Relaxed structures from a DFT study of Ge on S's site in Sb2S3 (Pnma)

They can include metastable forms and reference structures, such as a clean host or a free molecule. Learned potentials proposed many of the starting structures, and made any amorphous part.

A periodic cell (GeS35Sb24, charge +3, atomic moments summing to 0.5 μB), relaxed in r2SCAN+rVV10 with forces of up to 0.12 eV/Å left:
60
Lattice="0 0 -11.2231 0 -11.4668 0 -11.522 0 0" pbc="T T T"
Sb -7.683 -10.319 -11.219
Sb -5.756 -7.004 -10.638
Sb -9.592 -6.968 -10.247
Sb -1.915 -6.949 -10.219
S -9.633 -1.479 -10.158
S -1.947 -1.464 -10.153
S -5.795 -1.431 -10.23
S -5.756 -9.187 -9.497
S -9.603 -9.256 -9.419
S -1.917 -9.239 -9.407
Sb -7.684 -2.64 -9.06
Sb -3.88 -2.625 -9.057
Sb -0.029 -2.547 -8.807
S -7.751 -6.264 -8.722
S -3.761 -6.253 -8.703
S -11.514 -6.267 -8.563
S -7.645 -0.644 -7.374
S -3.902 -0.632 -7.378
S -0.013 -0.553 -7.333
Sb -7.656 -8.311 -7.168
Sb -3.823 -8.327 -7.186
Sb -11.498 -8.387 -7.115
S -9.604 -3.488 -6.613
S -1.937 -3.485 -6.613
S -5.756 -3.573 -6.486
S -5.743 -7.121 -5.989
S -9.582 -7.252 -5.861
S -1.897 -7.283 -5.855
Sb -5.776 -1.164 -5.719
Sb -9.604 -1.217 -5.594
Sb -1.946 -1.212 -5.597
Sb -0.001 -4.506 -5.043
Sb -7.583 -4.598 -4.877
Sb -3.934 -4.588 -4.876
S -0.009 -10.13 -4.616
S -7.708 -10.021 -4.53
S -3.834 -9.998 -4.539
S -0.013 -2.303 -3.912
S -7.741 -2.383 -3.797
S -3.779 -2.381 -3.778
Sb -9.637 -8.957 -3.388
Sb -1.892 -8.953 -3.386
Sb -5.764 -8.914 -3.187
S -5.757 -5.229 -3.082
S -9.698 -5.216 -3.006
S -1.818 -5.243 -2.989
S -9.606 -10.966 -1.779
S -5.757 -10.968 -1.764
S -1.912 -10.977 -1.787
Ge -11.509 -6.208 -1.696
Sb -9.528 -3.077 -1.623
Sb -5.751 -3.14 -1.599
Sb -1.974 -3.092 -1.63
S -7.679 -8.035 -0.986
S -3.836 -8.043 -1.007
S -11.486 -4.283 -0.299
S -7.672 -4.242 -0.329
S -3.825 -4.239 -0.32
Sb -11.518 -10.465 -0.103
Sb -3.825 -10.321 -0.013

A periodic cell (GeS35Sb24, charge -2), relaxed in r2SCAN+rVV10 with forces of up to 0.11 eV/Å left:
60
Lattice="0 0 -11.2231 0 -11.4668 0 -11.522 0 0" pbc="T T T"
Sb -0.025 -10.215 -11.2
Sb -5.757 -6.989 -10.466
Sb -9.658 -6.759 -10.322
Sb -1.845 -6.773 -10.346
S -9.592 -1.493 -10.178
S -5.779 -1.465 -10.195
S -1.95 -1.503 -10.165
S -5.757 -9.219 -9.458
S -9.584 -9.13 -9.515
S -1.943 -9.134 -9.52
Sb -7.693 -2.565 -8.936
Sb -3.859 -2.57 -8.931
Sb -0.006 -2.655 -8.848
S -7.638 -6.265 -8.697
S -3.87 -6.264 -8.697
Ge -0.009 -5.856 -8.6
S -7.68 -0.543 -7.413
S -3.854 -0.542 -7.413
S -0.007 -0.498 -7.398
Sb -11.503 -8.111 -7.227
Sb -7.662 -8.29 -7.117
Sb -3.82 -8.284 -7.136
S -1.887 -3.422 -6.655
S -9.623 -3.409 -6.65
S -5.754 -3.439 -6.606
S -5.737 -7.181 -5.906
S -9.525 -7.173 -5.847
S -1.947 -7.189 -5.836
Sb -9.627 -1.113 -5.667
Sb -1.911 -1.119 -5.672
Sb -5.769 -1.16 -5.627
Sb -7.671 -4.555 -4.867
Sb -3.834 -4.555 -4.868
Sb -11.516 -4.529 -4.892
S -7.742 -10.084 -4.584
S -3.83 -10.085 -4.574
S -0.011 -10.067 -4.503
S -11.52 -2.261 -3.906
S -7.683 -2.278 -3.902
S -3.837 -2.279 -3.904
Sb -9.612 -8.984 -3.259
Sb -1.934 -8.978 -3.268
Sb -5.772 -9.027 -3.158
S -9.592 -5.177 -3.128
S -5.748 -5.2 -3.131
S -1.907 -5.171 -3.124
S -5.77 -11.117 -1.792
S -9.62 -11.012 -1.744
S -1.918 -11.014 -1.745
Sb -9.556 -3.159 -1.597
Sb -5.737 -3.162 -1.596
Sb -1.912 -3.149 -1.593
S -3.937 -8.162 -1.151
S -7.602 -8.134 -1.121
S -0.011 -8.031 -1.067
S -7.644 -4.313 -0.368
S -3.828 -4.291 -0.361
S -11.494 -4.247 -0.358
Sb -7.744 -10.312 -0.024
Sb -3.834 -10.34 -0.039

A periodic cell (GeS35Sb24), relaxed in r2SCAN+rVV10 with forces of up to 0.15 eV/Å left:
60
Lattice="0 0 -11.2231 0 -11.4668 0 -11.522 0 0" pbc="T T T"
Sb -7.704 -10.277 -11.199
Sb -5.747 -6.927 -10.497
Sb -2.027 -7.091 -10.435
Sb -9.609 -6.785 -10.325
S -1.936 -1.482 -10.174
S -9.606 -1.441 -10.177
S -5.753 -1.449 -10.19
S -9.53 -9.151 -9.516
S -5.787 -9.202 -9.52
S -1.932 -9.301 -9.398
Sb -3.848 -2.567 -8.909
Sb -11.509 -2.537 -8.852
Sb -7.691 -2.498 -8.89
S -7.576 -6.217 -8.765
S -3.876 -6.34 -8.731
Ge -11.023 -5.88 -8.141
Sb -0.21 -8.347 -7.369
S -7.679 -0.48 -7.381
S -3.853 -0.548 -7.394
S -0.005 -0.488 -7.371
Sb -7.705 -8.243 -7.289
Sb -3.934 -8.369 -7.08
S -9.612 -3.36 -6.623
S -5.765 -3.422 -6.616
S -1.904 -3.415 -6.634
S -9.741 -6.962 -6.311
S -2.015 -7.273 -5.894
S -5.791 -7.162 -5.926
Sb -5.781 -1.157 -5.622
Sb -9.645 -1.101 -5.609
Sb -1.96 -1.143 -5.621
Sb -7.679 -4.526 -4.852
Sb -3.846 -4.547 -4.876
Sb -0.018 -4.508 -4.89
S -3.85 -10.086 -4.619
S -7.728 -9.918 -4.552
S -11.518 -10.027 -4.509
S -7.68 -2.27 -3.856
S -3.837 -2.282 -3.891
S -11.516 -2.249 -3.882
Sb -1.935 -8.95 -3.38
Sb -5.812 -8.929 -3.272
Sb -9.658 -8.9 -3.147
S -9.6 -5.221 -3.144
S -5.751 -5.204 -3.132
S -1.906 -5.201 -3.14
S -9.616 -10.971 -1.78
S -5.663 -10.99 -1.803
S -1.925 -10.995 -1.777
Sb -9.582 -3.241 -1.578
Sb -5.726 -3.205 -1.575
Sb -1.886 -3.217 -1.56
S -7.591 -8.127 -1.166
S -0.014 -8.065 -1.006
S -3.724 -8.015 -0.916
S -3.797 -4.352 -0.327
S -11.494 -4.338 -0.313
S -7.635 -4.315 -0.336
Sb -3.854 -10.403 -0.068
Sb -0.013 -10.334 -0.062

A periodic cell (GeS35Sb24, charge +2), relaxed in r2SCAN+rVV10:
60
Lattice="0 0 -11.2231 0 -11.4668 0 -11.522 0 0" pbc="T T T"
Sb -9.563 -7.115 -10.83
Sb -5.613 -6.9 -10.498
Sb -1.913 -7.044 -10.333
S -9.658 -1.417 -10.178
S -5.816 -1.418 -10.176
S -1.981 -1.443 -10.162
S -9.623 -9.24 -9.586
S -5.85 -9.124 -9.451
S -1.916 -9.326 -9.433
Sb -7.724 -2.487 -8.883
Sb -3.896 -2.528 -8.871
Sb -0.038 -2.493 -8.869
S -7.813 -6.256 -8.731
S -3.813 -6.307 -8.707
Ge -10.053 -5.661 -7.896
Sb -0.066 -8.271 -7.562
S -3.894 -0.526 -7.355
Sb -7.626 -8.349 -7.314
S -7.727 -0.489 -7.349
S -0.026 -0.496 -7.344
Sb -3.822 -8.391 -7.168
S -9.627 -3.376 -6.593
S -5.81 -3.441 -6.603
S -1.955 -3.441 -6.615
S -9.668 -7.125 -6.09
S -1.902 -7.258 -6.012
S -5.757 -7.223 -5.988
Sb -5.804 -1.189 -5.59
Sb -1.977 -1.189 -5.603
Sb -9.654 -1.09 -5.588
Sb -3.873 -4.539 -4.887
Sb -7.698 -4.533 -4.79
Sb -0.063 -4.542 -4.75
S -3.893 -10.027 -4.635
S -7.734 -9.925 -4.62
S -0.043 -10.073 -4.527
S -3.877 -2.294 -3.87
S -7.72 -2.276 -3.818
S -0.041 -2.267 -3.834
Sb -1.944 -8.866 -3.478
Sb -5.791 -8.812 -3.491
Sb -9.69 -8.97 -3.239
S -9.641 -5.232 -3.068
S -5.783 -5.214 -3.1
S -1.959 -5.225 -3.095
S -9.573 -10.997 -1.796
S -2.013 -10.907 -1.82
S -5.747 -10.838 -1.839
Sb -9.637 -3.22 -1.522
Sb -5.787 -3.22 -1.539
Sb -1.937 -3.232 -1.515
S -0.025 -8.115 -1.064
S -7.688 -8.033 -1.061
S -3.744 -7.909 -0.86
S -7.702 -4.318 -0.278
S -3.858 -4.348 -0.269
S -0.022 -4.339 -0.266
Sb -3.828 -10.353 -0.127
Sb -0.002 -10.414 -0.068
Sb -7.626 -10.354 -0.039

A periodic cell (GeS35Sb24, charge +2, atomic moments summing to 1.1 μB), relaxed in r2SCAN+rVV10 with forces of up to 0.10 eV/Å left:
60
Lattice="0 0 -11.2231 0 -11.4668 0 -11.522 0 0" pbc="T T T"
Sb -3.779 -10.352 -11.219
Sb -11.442 -10.292 -11.189
Sb -9.428 -6.966 -10.535
Sb -1.98 -6.979 -10.546
Sb -5.713 -6.894 -10.38
S -9.662 -1.501 -10.153
S -1.971 -1.482 -10.16
S -5.824 -1.449 -10.187
S -9.576 -9.167 -9.479
S -5.722 -9.201 -9.492
S -1.854 -9.175 -9.486
Ge -11.477 -5.273 -9.442
Sb -7.732 -2.553 -8.901
Sb -3.89 -2.544 -8.914
S -7.63 -6.27 -8.721
S -3.804 -6.272 -8.744
Sb -0.062 -2.432 -8.725
S -7.729 -0.528 -7.356
S -3.9 -0.528 -7.365
S -0.072 -0.406 -7.259
Sb -7.635 -8.317 -7.173
Sb -3.747 -8.317 -7.189
Sb -11.446 -8.662 -6.708
S -9.687 -3.389 -6.639
S -5.794 -3.444 -6.574
S -1.938 -3.404 -6.633
S -1.764 -7.115 -6.09
S -5.685 -7.193 -5.965
S -9.596 -7.141 -6.012
Sb -5.85 -1.151 -5.671
Sb -2.022 -1.167 -5.566
Sb -9.653 -1.177 -5.527
Sb -7.724 -4.582 -4.854
Sb -3.935 -4.584 -4.859
Sb -0.055 -4.54 -4.862
S -7.671 -9.997 -4.571
S -3.788 -9.991 -4.573
S -11.503 -9.987 -4.498
S -3.857 -2.351 -3.785
S -7.755 -2.324 -3.841
S -0.044 -2.29 -3.83
Sb -5.73 -8.943 -3.324
Sb -9.481 -8.874 -3.146
Sb -1.972 -8.887 -3.136
S -9.617 -5.221 -3.123
S -5.815 -5.231 -3.13
S -1.966 -5.234 -3.125
S -9.569 -10.963 -1.779
S -5.706 -10.975 -1.778
S -1.873 -10.96 -1.767
Sb -2.035 -3.202 -1.662
Sb -9.567 -3.224 -1.583
Sb -5.797 -3.206 -1.564
S -7.612 -8.075 -1.093
S -3.821 -8.083 -1.06
S -11.477 -8.051 -1.039
S -0.008 -4.491 -0.445
S -7.69 -4.342 -0.303
S -3.881 -4.317 -0.333
Sb -7.601 -10.335 -0.025

A periodic cell (GeS35Sb24, charge +4), relaxed in r2SCAN+rVV10 with forces of up to 0.14 eV/Å left:
60
Lattice="0 0 -11.2231 0 -11.4668 0 -11.522 0 0" pbc="T T T"
Sb -11.488 -10.272 -11.167
Sb -9.582 -6.973 -10.942
Sb -2.03 -6.916 -10.508
Sb -5.657 -6.773 -10.465
S -9.646 -1.375 -10.229
S -5.809 -1.401 -10.201
S -2.002 -1.399 -10.205
S -9.671 -9.042 -9.594
S -1.859 -9.142 -9.47
S -5.862 -9.042 -9.46
Sb -7.721 -2.51 -8.979
Sb -0.057 -2.501 -9.032
Sb -3.891 -2.527 -8.892
S -3.845 -6.253 -8.72
S -7.809 -6.143 -8.617
Ge -10.068 -5.647 -7.922
S -7.751 -0.561 -7.356
S -0.021 -0.578 -7.364
Sb -3.796 -8.405 -7.299
Sb -7.613 -8.331 -7.344
S -3.897 -0.551 -7.343
Sb -0.05 -8.83 -6.793
S -9.574 -3.615 -6.641
S -5.803 -3.506 -6.599
S -1.954 -3.506 -6.633
S -1.819 -7.241 -6.144
S -9.733 -7.144 -6.088
S -5.714 -7.271 -6.019
Sb -9.653 -1.242 -5.672
Sb -2 -1.274 -5.607
Sb -5.818 -1.241 -5.601
Sb -3.886 -4.566 -4.933
Sb -7.648 -4.65 -4.765
Sb -0.083 -4.634 -4.68
S -3.873 -10.047 -4.645
S -7.716 -9.929 -4.619
S -0.051 -10.051 -4.516
S -7.745 -2.365 -3.867
S -3.872 -2.334 -3.892
S -0.029 -2.342 -3.827
Sb -5.756 -8.787 -3.559
Sb -2.031 -8.908 -3.33
Sb -9.527 -8.891 -3.149
S -1.971 -5.268 -3.058
S -5.755 -5.237 -3.08
S -9.63 -5.266 -3.019
S -9.586 -10.94 -1.776
S -1.996 -10.877 -1.772
S -5.741 -10.755 -1.768
Sb -9.622 -3.178 -1.579
Sb -5.782 -3.203 -1.566
Sb -1.947 -3.225 -1.569
S -7.719 -7.971 -1.111
S -0.023 -8.035 -1.112
S -3.805 -7.861 -0.861
S -7.689 -4.274 -0.287
S -3.865 -4.338 -0.271
S -0.014 -4.258 -0.27
Sb -7.656 -10.287 -0.033
Sb -3.834 -10.314 -0.046

A periodic cell (GeS35Sb24, charge -1, atomic moments summing to 0.6 μB), relaxed in r2SCAN+rVV10:
60
Lattice="0 0 -11.2231 0 -11.4668 0 -11.522 0 0" pbc="T T T"
Sb -5.775 -6.989 -10.501
Sb -9.656 -6.78 -10.362
Sb -1.909 -6.915 -10.274
S -9.585 -1.456 -10.18
S -5.761 -1.463 -10.194
S -1.944 -1.479 -10.171
S -5.776 -9.217 -9.474
S -9.581 -9.14 -9.528
S -1.929 -9.214 -9.429
Sb -11.517 -2.577 -8.861
Sb -3.844 -2.567 -8.919
Sb -7.685 -2.541 -8.925
S -3.878 -6.295 -8.703
S -7.658 -6.247 -8.723
Ge -11.485 -5.851 -8.58
S -11.52 -0.488 -7.382
S -7.669 -0.526 -7.398
S -3.847 -0.54 -7.403
Sb -0.052 -8.211 -7.262
Sb -7.697 -8.26 -7.178
Sb -3.866 -8.327 -7.104
S -9.613 -3.408 -6.644
S -5.751 -3.438 -6.612
S -1.884 -3.413 -6.646
S -5.764 -7.165 -5.917
S -1.96 -7.221 -5.864
S -9.606 -7.148 -5.946
Sb -5.756 -1.166 -5.628
Sb -9.614 -1.129 -5.649
Sb -1.92 -1.13 -5.649
Sb -7.659 -4.553 -4.866
Sb -3.824 -4.552 -4.873
Sb -11.505 -4.531 -4.887
S -3.84 -10.066 -4.589
S -7.721 -10.032 -4.557
S -0.01 -10.062 -4.506
S -11.513 -2.265 -3.896
S -7.671 -2.286 -3.887
S -3.827 -2.284 -3.899
Sb -1.935 -8.961 -3.288
Sb -9.628 -8.935 -3.277
Sb -5.781 -8.983 -3.199
S -9.585 -5.192 -3.13
S -5.738 -5.208 -3.132
S -1.9 -5.187 -3.131
S -5.724 -11.061 -1.794
S -9.616 -10.962 -1.766
S -1.933 -10.997 -1.759
Sb -9.557 -3.182 -1.598
Sb -5.72 -3.192 -1.58
Sb -1.9 -3.179 -1.586
S -7.594 -8.115 -1.134
S -3.865 -8.085 -1.052
S -0.045 -8.03 -1.035
S -7.635 -4.316 -0.357
S -11.487 -4.274 -0.348
S -3.801 -4.328 -0.338
Sb -3.864 -10.346 -0.058
Sb -7.74 -10.289 -0.005
Sb -0.014 -10.253 -0.015

A periodic cell (GeS35Sb24, charge +1, atomic moments summing to 0.5 μB), relaxed in r2SCAN+rVV10 with forces of up to 0.10 eV/Å left:
60
Lattice="0 0 -11.2231 0 -11.4668 0 -11.522 0 0" pbc="T T T"
Sb -7.673 -10.311 -11.201
Sb -2.036 -7.057 -10.473
Sb -9.538 -6.955 -10.51
Sb -5.727 -6.886 -10.453
S -1.939 -1.457 -10.175
S -9.615 -1.439 -10.171
S -5.761 -1.438 -10.186
S -9.58 -9.204 -9.493
S -5.789 -9.168 -9.485
S -1.923 -9.272 -9.423
Sb -7.689 -2.498 -8.878
Sb -3.854 -2.54 -8.896
Sb 0 -2.517 -8.868
S -7.623 -6.239 -8.79
S -3.848 -6.303 -8.715
Ge -10.803 -5.887 -8.086
Sb -0.164 -8.372 -7.392
S -7.679 -0.481 -7.371
S -3.85 -0.528 -7.38
S -0.002 -0.497 -7.365
Sb -7.658 -8.278 -7.305
Sb -3.877 -8.346 -7.127
S -9.598 -3.361 -6.614
S -5.762 -3.424 -6.613
S -1.911 -3.422 -6.618
S -9.704 -7.034 -6.248
S -1.963 -7.254 -5.922
S -5.771 -7.174 -5.946
Sb -5.771 -1.164 -5.612
Sb -1.942 -1.159 -5.62
Sb -9.626 -1.105 -5.606
Sb -7.679 -4.523 -4.851
Sb -3.841 -4.539 -4.874
Sb -0.014 -4.514 -4.825
S -3.889 -10.041 -4.595
S -7.734 -9.911 -4.581
S -0.026 -10.047 -4.487
S -3.84 -2.283 -3.875
S -11.518 -2.247 -3.863
S -7.676 -2.272 -3.845
Sb -5.801 -8.868 -3.387
Sb -1.938 -8.906 -3.379
Sb -9.68 -8.921 -3.178
S -9.598 -5.223 -3.122
S -5.751 -5.213 -3.125
S -1.906 -5.207 -3.121
S -9.59 -10.969 -1.771
S -1.964 -10.962 -1.782
S -5.729 -10.886 -1.791
Sb -9.593 -3.233 -1.556
Sb -5.733 -3.227 -1.573
Sb -1.884 -3.217 -1.54
S -0.003 -8.077 -1.016
S -7.682 -8.049 -1.033
S -3.74 -7.982 -0.911
S -3.793 -4.35 -0.307
S -11.497 -4.343 -0.294
S -7.655 -4.321 -0.311
Sb -3.852 -10.375 -0.066
Sb -0.032 -10.363 -0.056

A periodic cell (GeS35Sb24, charge +3, atomic moments summing to 0.5 μB), relaxed in r2SCAN+rVV10 with forces of up to 0.13 eV/Å left:
60
Lattice="0 0 -11.2231 0 -11.4668 0 -11.522 0 0" pbc="T T T"
Sb -11.481 -10.304 -11.175
Sb -9.64 -6.982 -10.72
Sb -1.986 -6.954 -10.482
Sb -5.661 -6.823 -10.493
S -9.669 -1.395 -10.217
S -5.819 -1.401 -10.196
S -2.01 -1.4 -10.211
S -9.605 -9.167 -9.573
S -1.857 -9.183 -9.461
S -5.853 -9.08 -9.465
Sb -0.067 -2.499 -8.973
Sb -7.74 -2.492 -8.948
Sb -3.901 -2.515 -8.909
S -3.853 -6.27 -8.737
S -7.778 -6.192 -8.629
Ge -10.058 -5.698 -7.957
S -0.042 -0.55 -7.359
S -7.747 -0.513 -7.36
S -3.9 -0.527 -7.365
Sb -7.574 -8.372 -7.336
Sb -3.79 -8.387 -7.272
Sb -0.034 -8.83 -6.796
S -9.667 -3.527 -6.69
S -5.816 -3.463 -6.617
S -1.965 -3.483 -6.63
S -9.72 -7.184 -6.105
S -1.808 -7.231 -6.132
S -5.708 -7.265 -6.011
Sb -5.82 -1.204 -5.613
Sb -2.011 -1.243 -5.615
Sb -9.639 -1.147 -5.631
Sb -3.902 -4.564 -4.907
Sb -7.702 -4.582 -4.833
Sb -0.074 -4.576 -4.764
S -3.845 -10.02 -4.641
S -7.699 -9.92 -4.58
S -0.057 -10.038 -4.516
S -7.742 -2.315 -3.886
S -3.892 -2.323 -3.885
S -0.047 -2.307 -3.842
Sb -5.745 -8.818 -3.474
Sb -2.018 -8.876 -3.338
Sb -9.51 -8.866 -3.109
S -9.632 -5.248 -3.081
S -5.803 -5.22 -3.118
S -1.979 -5.248 -3.098
S -9.605 -10.949 -1.791
S -1.965 -10.872 -1.787
S -5.684 -10.819 -1.803
Sb -9.634 -3.208 -1.582
Sb -5.798 -3.212 -1.568
Sb -1.947 -3.231 -1.583
S -7.703 -8.025 -1.116
S -0.009 -8.038 -1.045
S -3.777 -7.878 -0.861
S -7.708 -4.294 -0.286
S -3.879 -4.33 -0.291
S -0.018 -4.298 -0.296
Sb -3.802 -10.337 -0.065
Sb -7.647 -10.309 -0.044

A periodic cell (GeS35Sb24, charge +4), relaxed in r2SCAN+rVV10:
60
Lattice="0 0 -11.2231 0 -11.4668 0 -11.522 0 0" pbc="T T T"
Sb -9.496 -6.749 -10.33
Sb -5.764 -6.715 -10.27
Sb -1.909 -6.782 -10.228
S -1.931 -1.484 -10.208
S -5.756 -1.352 -10.202
S -9.628 -1.329 -10.219
S -9.613 -9.145 -9.681
S -5.781 -9.149 -9.747
S -1.878 -9.091 -9.407
Sb -7.694 -2.445 -9.023
Sb -3.895 -2.568 -8.902
Sb -11.455 -2.512 -8.902
S -7.653 -6.291 -8.608
S -11.424 -6.218 -8.625
S -3.917 -6.244 -8.605
Sb -11.508 -8.388 -7.36
S -3.805 -0.579 -7.366
S -7.674 -0.571 -7.319
S -0.005 -0.519 -7.336
Sb -3.797 -8.454 -7.149
Sb -7.663 -8.455 -6.961
S -1.886 -3.567 -6.729
S -9.579 -3.487 -6.607
S -5.741 -3.529 -6.62
S -1.88 -7.327 -6.034
S -9.594 -7.287 -5.943
S -5.722 -7.243 -5.911
Sb -1.88 -1.35 -5.678
Sb -9.561 -1.226 -5.589
Sb -5.693 -1.242 -5.601
Sb -11.387 -4.633 -5.008
Sb -3.92 -4.605 -5.025
Sb -7.654 -4.651 -4.811
S -3.917 -10.088 -4.749
S -7.612 -9.947 -4.504
Ge -1.69 -10.284 -4.076
S -3.769 -2.397 -3.94
S -0.041 -2.425 -3.93
S -7.676 -2.364 -3.849
Sb -5.646 -8.838 -3.373
Sb -9.387 -8.796 -3.077
S -9.591 -5.274 -3.114
S -5.721 -5.237 -3.13
S -1.862 -5.282 -3.043
Sb -1.856 -7.695 -2.733
S -1.934 -11.098 -1.92
S -9.707 -10.958 -1.908
S -5.673 -10.916 -1.848
Sb -9.584 -3.217 -1.644
Sb -5.71 -3.193 -1.644
S -7.747 -8.033 -1.287
Sb -1.876 -3.073 -1.207
S -3.733 -7.902 -1.083
S -0.019 -7.894 -1.055
S -7.643 -4.233 -0.353
S -3.825 -4.305 -0.258
Sb -3.809 -10.29 -0.204
S -11.454 -4.29 -0.206
Sb -11.463 -10.285 -0.132
Sb -7.59 -10.27 -0.095

A periodic cell (GeS35Sb24, charge +3, atomic moments summing to 0.6 μB), relaxed in r2SCAN+rVV10 with forces of up to 0.15 eV/Å left:
60
Lattice="0 0 -11.2231 0 -11.4668 0 -11.522 0 0" pbc="T T T"
Sb -9.7 -6.895 -10.498
Sb -1.977 -6.945 -10.543
Sb -5.818 -6.828 -10.38
S -1.91 -1.526 -10.199
S -9.585 -1.419 -10.205
S -5.754 -1.403 -10.193
S -5.862 -9.208 -9.644
S -9.662 -9.173 -9.467
S -1.955 -9.157 -9.442
Sb -7.663 -2.509 -8.959
Sb -11.426 -2.558 -8.869
Sb -3.88 -2.58 -8.849
S -7.694 -6.283 -8.698
S -3.949 -6.276 -8.739
S -0.012 -6.275 -8.738
Sb -11.406 -8.383 -7.434
S -11.504 -0.514 -7.394
S -7.656 -0.534 -7.37
S -3.772 -0.546 -7.388
Sb -3.909 -8.338 -7.244
Sb -7.678 -8.31 -7.129
S -1.88 -3.491 -6.717
S -9.544 -3.427 -6.648
S -5.714 -3.444 -6.635
S -1.983 -7.138 -6.093
S -9.633 -7.274 -5.974
S -5.748 -7.212 -5.885
Sb -1.83 -1.264 -5.663
Sb -9.519 -1.182 -5.614
Sb -5.688 -1.168 -5.62
Sb -11.373 -4.592 -4.958
Sb -3.835 -4.483 -4.971
Sb -7.598 -4.586 -4.845
S -3.89 -10.068 -4.638
S -7.687 -9.956 -4.479
S -11.515 -2.352 -3.934
S -7.649 -2.3 -3.887
S -3.767 -2.255 -3.926
Ge -1.652 -10.234 -3.848
Sb -2.493 -7.572 -3.618
Sb -5.738 -8.899 -3.32
S -1.789 -5.191 -3.172
S -9.552 -5.247 -3.138
S -5.707 -5.194 -3.135
Sb -9.48 -8.898 -3.032
S -1.964 -11.128 -1.788
S -9.73 -11.033 -1.828
S -5.751 -10.972 -1.791
Sb -9.571 -3.22 -1.608
Sb -5.709 -3.184 -1.605
S -7.834 -8.125 -1.227
Sb -1.872 -3.045 -1.199
S -3.822 -8.033 -1.016
S -0.048 -8.021 -0.994
S -7.632 -4.275 -0.354
S -3.81 -4.337 -0.293
S -11.446 -4.338 -0.249
Sb -7.628 -10.393 -0.088
Sb -3.885 -10.304 -0.05
Sb -0.008 -10.299 -0.011

A periodic cell (GeS35Sb24, charge +1, atomic moments summing to 0.6 μB), relaxed in r2SCAN+rVV10 with forces of up to 0.19 eV/Å left:
60
Lattice="0 0 -11.2231 0 -11.4668 0 -11.522 0 0" pbc="T T T"
Sb -7.564 -10.165 -11.176
Sb -9.583 -6.899 -10.51
Sb -1.891 -6.902 -10.479
Sb -5.733 -6.844 -10.453
S -9.657 -1.421 -10.191
S -5.823 -1.406 -10.161
S -1.982 -1.443 -10.162
S -5.841 -9.205 -9.513
S -9.567 -9.13 -9.435
S -1.875 -9.117 -9.329
Sb -7.741 -2.528 -8.922
Sb -3.896 -2.539 -8.902
Sb -0.041 -2.526 -8.921
S -3.88 -6.286 -8.661
S -11.49 -6.248 -8.673
S -7.636 -6.213 -8.703
Sb -0.026 -8.384 -7.455
S -7.736 -0.52 -7.372
S -3.877 -0.532 -7.367
S -0.029 -0.519 -7.367
Sb -7.567 -8.261 -7.28
Sb -3.817 -8.298 -7.128
S -9.642 -3.46 -6.623
S -5.796 -3.453 -6.612
S -1.948 -3.45 -6.628
S -9.512 -7.152 -6.029
S -1.856 -7.36 -5.893
S -5.722 -7.17 -5.85
Sb -9.639 -1.186 -5.644
Sb -5.794 -1.196 -5.625
Sb -1.97 -1.2 -5.625
Sb -3.889 -4.571 -4.861
Sb -0.045 -4.575 -4.865
Sb -7.718 -4.534 -4.853
S -3.811 -10.072 -4.512
S -7.541 -10.035 -4.546
Ge -11.097 -10.335 -4.019
S -7.731 -2.268 -3.864
S -3.872 -2.297 -3.882
S -0.041 -2.319 -3.876
Sb -9.283 -8.412 -3.831
Sb -1.9 -8.975 -3.278
Sb -5.682 -8.875 -3.339
S -9.644 -5.177 -3.102
S -5.788 -5.186 -3.101
S -1.954 -5.231 -3.105
S -10.042 -11.029 -2.071
S -1.997 -10.974 -1.698
S -5.709 -10.899 -1.705
Sb -9.627 -3.162 -1.554
Sb -5.776 -3.181 -1.572
Sb -1.938 -3.224 -1.577
S -7.679 -7.954 -0.979
S -3.782 -8.022 -0.902
S -0.017 -7.991 -0.936
S -7.685 -4.28 -0.302
S -3.868 -4.299 -0.298
S -0.009 -4.299 -0.295
Sb -0.014 -10.338 -0.122
Sb -3.845 -10.325 -0.001
